DFT results

Ta₂W₂MoN₅ (P3m1) | AM05 | density of states within about 0.2 eV of the Fermi level 0.400 states/eV per atom
HfZrMoTe₆ (P3m1) | HSE12s+SOC | density of states within about 0.2 eV of the Fermi level 0.209 states/eV per atom
Mo₂AlSb₃ (P4̄m2) | rSCAN | density of states within about 0.2 eV of the Fermi level 0.366 states/eV per atom | spin polarisation near the Fermi level 45.25 % | largest spin moment on one atom 0.774 μB
zinc-blende SnGe, at 1 GPa | r2SCAN meta-GGA | density of states within about 0.2 eV of the Fermi level 0.012 states/eV per atom
Pt₃Al (Fm3̄m), on the lattice of Cu3Al | DFT (PBEsol) | density of states within about 0.2 eV of the Fermi level 0.480 states/eV per atom | mean Fermi velocity 4.602 10⁵ m/s
BaMnGe (P4/nmm), -3% biaxial strain in the (100) plane | TM | density of states within about 0.2 eV of the Fermi level 0.920 states/eV per atom | spin polarisation near the Fermi level -32.10 % | largest spin moment on one atom 3.599 μB [lab value: unstrained BaMnGe (P4/nmm): ordered moment = 3.7 μB (powder, for Mn, neutron diffraction)]
TiRhPtIn (I-4m2) | HSE12s | density of states within about 0.2 eV of the Fermi level 0.108 states/eV per atom
PtZn₂ (I4/mmm) | SCAN | density of states within about 0.2 eV of the Fermi level 0.319 states/eV per atom | mean Fermi velocity 8.077 10⁵ m/s